When W$_2$Ta (Fmmm, #69) (on the lattice of W2Mo) is calculated with DFT (PBEsol) (remark: without LO-TO splitting), the highest-frequency Γ mode without LO–TO splitting is 209 cm-1.
When WC-type MoP (-2.4% biaxial strain in the (0001) plane) is calculated with SevenNet-l3i5 (machine-learned potential), the E$_{strained}$ − E$_{unstrained}$ is 14.55 meV atom⁻¹ and the average in-plane normal stress (+ tensile, − compressive) is -6.550 GPa.
When tetragonal BaTiO3 (P4mm) (+0.5% uniaxial strain along [001]) is calculated with rigid-ion Morse (force field) (remark: doubtful; without LO-TO splitting), the highest-frequency Γ mode without LO–TO splitting is 644 cm-1. In the lab, unstrained BaTiO3 (P4mm) shows a highest zone-centre phonon of 519 cm⁻¹ (polycrystal, Raman).
When MoTeO$_6$ (Pmn2$_1$, #31) (+2% biaxial strain in the (010) plane) is calculated with DFT (PBE) (remark: doubtful), the near-Fermi-level density of states (DOS, window half-width ≈ 0.4 eV) is 0.203 states/eV per atom.
When Ga$_2$AlInAs$_3$Sb (Pmm2, #25) (-4.5% biaxial strain in the (010) plane) is calculated with DFT (PBEsol), the cell volume per atom is 24.1 Å³/atom.
We ran DFT (r2SCAN) on InPbS (R$\bar{3}$m, #166) (at 3 GPa) and found that its near-Fermi-level density of states (DOS, window half-width ≈ 0.2 eV) is 0.500 states/eV per atom.
When beta-GaAlO$_3$ is calculated with vdW-DF-C09, the calculated VBM–CBM gap is 2.87 eV. Experiment gives GaAlO3 (alloy, R-3c) a band gap of 6.45 eV (film, XPS energy-loss onset).
When Ba$_2$TiSnO$_6$ (Fm$\bar{3}$m, #225) is calculated with DFT (PBEsol) (remark: without LO-TO splitting), the highest-frequency Γ mode without LO–TO splitting is 751 cm-1.
We ran DFT (PBEsol) on Co$_3$PdB$_2$ (Fmm2, #42) (spins alternating (100) planes) and found that its cell volume per atom is 9.2 Å³/atom.
We ran DFT (LDA) on W2MoTaS8 (P-6m2) (remark: doubtful: it includes the strain energy of another functional's geometry) and found that its ΔE$_f$ is -1.08 eV atom⁻¹.
We ran DFT (PBE) on ScNbMo2Fe2 (Imm2, no. 44) (-1% uniaxial strain along [010]) and found that its near-Fermi-level density of states (DOS, window half-width ≈ 0.2 eV) is 1.108 states/eV per atom, its E$_{strained}$ − E$_{unstrained}$ is 1.265 meV atom⁻¹ and its stress along the uniaxial loading direction (positive for tension) is -2.310 GPa.
We ran PET-OMAD-S (machine-learned potential) on half-Heusler ZrCoBi (+1.5% uniaxial strain along [110], other dimensions held) and found that its E$_{strained}$ − E$_{unstrained}$ is 2.811 meV atom⁻¹ and its stress along the uniaxial loading direction (positive for tension) is 3.040 GPa.